| formula | symmetry | system | measured | functional | result |
|---|---|---|---|---|---|
| Nb3HfN4 | R-3m, #166 | - | - | PET-MAD-S 1.6 (machine-learned potential) | elastic constant C44 163.6 GPa |
| InY3N4 | R-3m, #166 | - | - | DFT-LDA | elastic constant C33 331.6 GPa; elastic constant C44 96.42 GPa |
| Co5Sm2B2C2 | Pbam, #55 | - | - | GGA-PBE | volume 11.2 Å³ per atom |
| demicheleite-(Br) (bismuth thiobromide) | Pnma, #62 | +2.4% [010] uniaxial strain | - | PBE+D3(BJ) | electron effective mass 0.39 electron masses |
| Nb2LaKO6 | P4/mmm, #123 | - | - | GGA-PBE | elastic constant C33 378.4 GPa; elastic constant C44 64.15 GPa |
| Eu3PBi | P-6m2 | - | - | WC | magnetic moment 4.20 μB per atom |
| OsTaBi2O8 | I-4, #82 | - | - | GGA-PBE | density 9.127 g/cm³; mean distance to the nearest neighbour 1.974 Å; lattice constant a 5.364 Å; lattice constant c 11.60 Å; mean distance from the Bi site to its 8 nearest neighbours 2.479 Å |
| CdHgCl4 | - | sheet | - | HSE06 hybrid DFT | ionization energy 8.52 eV |
| wurtzite InP | P63mc | -1% biaxial strain in the (11-20) plane | InP (P63mc): band gap 1.42 eV (nanostructure, 300 K, photoluminescence) | HSE06@PBE | calculated smallest direct gap 1.477 eV |
| Y2La | P-6m2, #187 | -1.2% [11-20] uniaxial strain | - | GGA-PBE | volume 34.1 Å³ per atom |
| MoSnS2Se2 | P-6m2, #187 | biaxially strained by +3% in the (0001) plane | - | DFT-LDA | energy relative to the unstrained cell 23.01 meV/atom; mean in-plane stress, positive in tension 5.912 GPa |
| Cd2SeTe | P-4m2, #115 | biaxially strained by -2.4% in the (001) plane | - | bond-order (force field) | energy relative to the unstrained cell 5.705 meV/atom; mean in-plane stress, positive in tension -1.304 GPa |